Calculated properties

Ca4P2Se (space group Pbam) by r²SCAN -> volume 26.9 Å³/atom
SrBiCoSbO6 (space group R3) by r2SCAN+U -> volume 12.9 Å³/atom
CuNi2O3 (space group C2/c) by r2SCAN+U -> volume 9.3 Å³/atom
Li2Fe2Os2O9 (space group P-3c1) by r²SCAN -> volume 10.1 Å³/atom
NiHf2O5 (space group Pc) by r2SCAN+U -> volume 11.6 Å³/atom
RuIrO4 (space group Cmmm) by r2SCAN+rVV10 -> volume 10.4 Å³/atom
SiO2 (space group I-43m) by r2SCAN+rVV10 -> volume 18.4 Å³/atom; vs experiment: SiO2 (P3221): volume = 12.55 Å³/atom (diffraction)
Ta3Mo3C (space group P4/nmm), no spin by r²SCAN -> volume 15.0 Å³/atom
BeMnS2 (space group R3m) by r²SCAN -> volume 17.5 Å³/atom
ZrO2 (space group P21/m), no spin by r2SCAN+rVV10 -> volume 11.4 Å³/atom; vs experiment: ZrO2 (P21/c): volume = 11.74 Å³/atom (diffraction)
GaReI6 (space group P-1) by r2SCAN+rVV10 -> volume 38.3 Å³/atom
YAl3S6 (space group I41/acd) by r2SCAN+rVV10 -> volume 20.0 Å³/atom
BaTi5GaN2 (space group Cmcm) by r²SCAN -> volume 18.9 Å³/atom
Cs2RbFeBr5F (space group Cm) by r2SCAN+U -> volume 34.5 Å³/atom
Al2Mo2O7 (space group P-1) by r²SCAN -> volume 10.0 Å³/atom
Ba5Pa3Te12 (space group P-62m) by r2SCAN+rVV10 -> volume 39.3 Å³/atom